Simulation summary

LDA run on β-tin(II) telluride, (001) plane strained biaxially by +2% finished: volume = 32 Å³/atom [experiment: unstrained SnTe (Fm-3m): volume 31.11 Å³/atom (diffraction)]
PBEsol run on Co3Ge2S2 (#166), +1.2% [0001] uniaxial strain finished: mean transverse strain = -0.352 %
LDA run on Sc2AlN3 (#139), (110) plane strained biaxially by -1.2% finished: energy relative to the unstrained cell = 5.086 meV/atom, mean in-plane stress, positive in tension = -6.601 GPa
PBE+rVV10L run on ZrPtS4 (#10), (100) plane strained biaxially by -3% finished: hole mass (harmonic mean over directions) = 0.536 m_e
PBE run on CaSbO3 (#221) finished: density = 4.747 g/cm³, mean distance to the nearest neighbour = 2.267 Å, lattice constant a = 4.187 Å, mean distance from the Ca site to its 12 nearest neighbours = 2.961 Å
PBEsol run on TaVO5 (#6), at a pressure of 1.5 GPa finished: calculated band gap = 0.8 eV
vdW-DF2 run on Li4Cl3Br (Cmmm) finished: electron effective mass = 0.44 m_e
r2SCAN run on IrCo2NiSi8 (#12) finished: volume = 13 Å³/atom
MACE-MPA-0 (machine-learned potential) run on Ge3C (#156) finished: lowest optical phonon at the zone centre (negative if imaginary) = 51.01 cm⁻¹
MACE-MPA-0 (machine-learned potential) run on TiTa2NbSi8 (Pmm2) finished: formation energy = -0.4 eV/atom
PBEsol run on lanthanum digermanide (#164) finished: density of states within about 0.2 eV of the Fermi level = 0.617 states/eV per atom, mean Fermi velocity = 5.671 10⁵ m/s
MEAM (force field) run on CoNi3 (#166), -1.5% [0001] uniaxial strain finished: volume = 11 Å³/atom
r2SCAN run on InGa2AlO6 (Cm), at 3 GPa finished: calculated smallest direct gap = 2.518 eV
r2SCAN run on Bi3AlO6 (#146) (remark: doubtful) finished: hole mass (harmonic mean over directions) = 1.754 m_e
SCAN run on Hf2Nb2TiC5 (#107), at a pressure of 6 GPa finished: density of states within about 0.2 eV of the Fermi level = 0.254 states/eV per atom
PBE+U run on Rb2KNiF6 (#2) finished: formation energy = -2.7 eV/atom
PBEsol run on HfVTi2O8 (#3) finished: volume = 12 Å³/atom
PBE run on Fe3PtNi2 (#123) finished: density of states within about 0.2 eV of the Fermi level = 0.698 states/eV per atom, spin polarisation near the Fermi level = -52.32 %, largest spin moment on one atom = 2.745 μB
r2SCAN run on W3Ge2Si4 (Cm), +2.25% biaxial strain in the (100) plane finished: longest distance from W to its first shell of neighbours = 2.759 Å, strain normal to the (100) plane = -0.688 %
HSE06@PBE run on Li2TaNbO6 (#146) finished: calculated band gap = 5.4 eV
LDA run on rock-salt hafnium nitride, at a pressure of 5 GPa finished: volume = 11 Å³/atom [experiment: HfN (Fm-3m) at ambient pressure: volume 11.53 Å³/atom (diffraction)]
PBE run on SnMgO2, sheet, -1.5% uniaxial strain along a shortest lattice vector finished: calculated smallest direct gap = 3.049 eV
PBE run on SiGe (#11) finished: electron effective mass = 0.27 m_e
LDA run on TaSbO5 (#6) finished: lattice constant a = 3.837 Å, lattice constant b = 3.813 Å, lattice constant c = 6.692 Å, density = 6.708 g/cm³, mean distance to the nearest neighbour = 1.913 Å, β of the conventional cell = 104.6 °
PBEsol run on HfWO5 (#6), (010) plane strained biaxially by -2% finished: energy relative to the unstrained cell = 15.80 meV/atom, mean in-plane stress, positive in tension = -8.938 GPa, density of states within about 0.2 eV of the Fermi level = 0.062 states/eV per atom
PBEsol run on Ag3NbS4 (#215) finished: bulk modulus = 30 GPa
SevenNet-l3i5 (machine-learned potential) run on Zr3GeO8 (Amm2) finished: formation energy = -2.8 eV/atom
SevenNet-l3i5 (machine-learned potential) run on TaGe (F-43m) finished: volume = 25 Å³/atom
PBE run on W2TeO9 (#65), -3.6% [001] uniaxial strain finished: calculated smallest direct gap = 1.413 eV
HSE03 run on Sc2BiAlO6 (R3) finished: calculated smallest direct gap = 3.458 eV
r2SCAN run on tetragonal zirconium dihydride finished: elastic constant C13 = 109.7 GPa, elastic constant C33 = 166.2 GPa, elastic constant C44 = 32.23 GPa, Poisson's ratio (Hill average) = 0.408, longitudinal speed of sound in a polycrystal = 5.575 km/s, transverse speed of sound in a polycrystal = 2.198 km/s
PBE+D3 run on LuGaAl2O6 (#146) finished: electron effective mass = 0.36 m_e